CuCrS2 (copper chromium sulfide) (space group No. 160) / HSE06 / calculated smallest direct band-gap energy E_g,dir 2.24 eV [expt.: CuCrS2 (R3m): smallest direct gap 1.21 eV (nanostructure, UV-vis-NIR absorption)]
Ga2SiS (space group No. 122), temperature: 300, mass of: S, mass: 16.0 / Boltzmann equation in the hybrid HSE06, with S's mass set to 16 / relative coherence contribution to the lattice thermal conductivity at 300 K (BTE, HSE06, mass of one element modified) 1.48 % / four-phonon scattering fraction for heat-carrying phonons at 300 K (BTE, HSE06, one element's mass changed) 10.5 % / 50% heat accumulation mean free path Λ_50 at 300 K from the Boltzmann transport equation (HSE06, mass substitution on one element) 133.6 nm / lattice thermal conductivity along the a axis at 300 K from the Boltzmann transport equation using HSE06, with the mass of one element altered 13.92 W/(m K) / κ_ph,b (300 K, HSE06 BTE, modified mass for one atomic species) 13.92 W/(m K) / lattice thermal conductivity along the c axis at 300 K (BTE, HSE06) with the atomic mass of one element altered 14.81 W/(m K)
Fe2Pt2O7 (iron platinum oxide) (space group No. 2) / r2SCAN+U / D_calc 8.53 g/cm3 / energy above the convex hull of competing phases 79 meV/atom
W2Tc5Ge2 (space group I4/mmm) / r2SCAN / formation energy from the elements -0.07 eV per atom
Cs-Ga-Al-Bi compound Cs4GaAlBi4 (space group No. 11) / r2SCAN / formation energy from the elements -0.47 eV per atom
Na2Cr3Hf4Si3O24 (space group C2) / r2SCAN / formation energy from the elements -2.77 eV per atom
AgInSnSe4 (silver indium tin selenide) (space group No. 82), (110) face / r2SCAN+rVV10 / E_surf 0.63 J m⁻²
Cs2WO2F4 (space group No. 8) / r2SCAN / bulk modulus B 25 GPa